First-principles data

PBE predicts that MgNi11H6 (space group P31m) has an average volume per atom of 8 A^3/atom.

r²SCAN gives KLiFe2O4 (space group P21) an average volume per atom of 14 A^3/atom.

When Rb2CoI4 (P21/m) is measured, the volume is 43.51 Å³/atom (diffraction). PBE gives Rb2CoI4 (space group P21/m) an average volume per atom of 46 A^3/atom.

r²SCAN predicts that PbLaSbO6 (space group P6322) has an average volume per atom of 15 A^3/atom.

r²SCAN gives Mn3Ir3Ge2B (space group P-62m) an average volume per atom of 13 A^3/atom.

PBE gives CsAl2I7 (space group I41) an average volume per atom of 77 A^3/atom.

PBE predicts that Zr2Be3Si (space group P63/mmc) has an average volume per atom of 14 A^3/atom.

r2SCAN+U+rVV10 gives Cs2CrF4 (space group P21/c) an average volume per atom of 21 A^3/atom.

HSE06 predicts that Li2ZrN2 (space group P-3m1) has an average volume per atom of 10 A^3/atom.

r²SCAN predicts that TaMnCo4Al2 (space group R-3m) has an average volume per atom of 12 A^3/atom.

In the lab, TiNi3 (P63/mmc) shows a volume of 11.67 Å³/atom (diffraction). r²SCAN gives L12 TiNi3 (space group Pm-3m) an average volume per atom of 11 A^3/atom.

PBE gives Li2UN2 (space group I41/amd) an average volume per atom of 12 A^3/atom.

r²SCAN gives Rb2Cu3V2S8 (space group C2) an average volume per atom of 24 A^3/atom.

r²SCAN predicts that LiAgSnF6 (space group P-31c) has an average volume per atom of 13 A^3/atom.

r²SCAN predicts that Mn2Ni6H5 (space group R-3m) has an average volume per atom of 8 A^3/atom.

r²SCAN gives NiOsP (space group Pnma) an average volume per atom of 12 A^3/atom.

r²SCAN predicts that Cs2NiI6 (space group Fm-3m) has an average volume per atom of 41 A^3/atom.

In experiments on SrCO3 (Pnma), the volume is 12.84 Å³/atom (diffraction). PBE predicts that SrCO3 (space group Ama2) has an average volume per atom of 15 A^3/atom.

r2SCAN+U predicts that V4O9(OH) (space group Aem2) has an average volume per atom of 12 A^3/atom.

PBE predicts that BaReN3 (space group Cmcm) (no spin) has an average volume per atom of 18 A^3/atom.

r2SCAN+rVV10 gives CsRb2KS4 (space group P3m1) an average volume per atom of 34 A^3/atom.

PBE predicts that MnSCl (space group Pmmn) has an average volume per atom of 24 A^3/atom.

PBE gives ZrW8Al (space group P4/m) an average volume per atom of 17 A^3/atom.

r2SCAN+D4 gives POIBr2 (space group Pnma) an average volume per atom of 30 A^3/atom.